Compound & Space group & Functional & Remark & Result & observed \\
\hline
C15 ZrV2 & Fd-3m & PBE+D3 & - & net magnetic moment μ 0.0 μB/atom & - \\
TmAu₃ & Pmmn, orthorhombic & r²SCAN+D4 & - & formation energy -0.8 eV/atom & - \\
C15 GdIr₂ & - & rVV10 & - & net magnetic moment μ 2.3 μB/atom & saturation moment per atom 2.3 μB (MgCu2 type, 0 K) \\
Os & P6₃/mmc, hexagonal & HSEsol & - & modulus of elasticity in shear (isotropic) 317 GPa; aggregate Young's modulus 780 GPa; effective isotropic Poisson ratio 0.228; C11 873 GPa; C12 261 GPa; C13 261 GPa & shear modulus 275.2 GPa (single crystal, Hill average of measured single-crystal constants), Young's modulus 620 GPa (hexagonal, 298 K), Poisson's ratio 0.25 (hexagonal, 293 K), C11 749.5 GPa (single crystal, 300 K), C12 229.9 GPa (single crystal, 300 K), C13 217.8 GPa (single crystal, 300 K) \\
Pt2Si & I4/mmm & SCAN & - & formation energy -0.9 eV/atom & formation enthalpy -213 kJ/mol (298 K) \\
SnF₄ & I4/mmm, tetragonal & LDA & - & formation energy -2.6 eV/atom & formation enthalpy -1171 kJ/mol, or -2.428 eV/atom \\
CeRu2Si2 & I4/mmm & GGA-PBEsol & - & V/N 17 Å3/atom & volume 17.15 Å³/atom (diffraction) \\
Ba4Ag3Ge20 & Pm-3n & vdW-DF3-opt2 & - & V/N 24 Å3/atom & volume 23.59 Å³/atom (diffraction) \\
monoclinic CuO & C2/c, monoclinic & revPBE & - & formation energy -0.5 eV/atom & formation enthalpy -156.06 kJ/mol (298 K) \\
C14 NbMn₂ & - & revPBE+D3 & in its own antiferromagnetic order & net magnetic moment μ 0.0 μB/atom & - \\
Cs₃Sb₂Br₉ & P3̄m1, trigonal & HSE06 & - & formation energy -1.3 eV/atom & - \\
CaZn₂N₂ & P3̄m1, trigonal & LAK & - & calculated E_g 1.3 eV & band gap 1.9 eV (crystalline CaZn2N2, powder, 300 K, optical absorption) \\
YGa2 & P6/mmm & PET-OMat (a learned potential that was trained on PBE), at its own relaxed structure and not DFT's & - & formation energy -0.7 eV/atom & formation enthalpy -204 kJ/mol (give or take 0.024, by direct synthesis calorimetry) \\
Cs₂Sb & Pnma, orthorhombic & r²SCAN0 & - & cell parameter a 16.342 Å; b-axis length 6.435 Å; unit-cell edge length c 11.176 Å & a = 15.985, b = 6.319, c = 10.995 Å (diffraction, on the paper's own axes) \\
hexagonal MgB₂ & - & vdW-DF2 & - & bulk modulus 141 GPa & bulk modulus 151 GPa (X-ray powder diffraction in diamond anvil cell) \\
L21 Pd₂HfAl & - & PBE+D3 & - & longitudinal sound speed 4.31 km s⁻¹; S-wave velocity V_S 1.47 km s⁻¹; Debye temperature θ_D 196 K & Debye temperature 182 K (polycrystal, calorimetric, T³ term of the low-temperature heat capacity) \\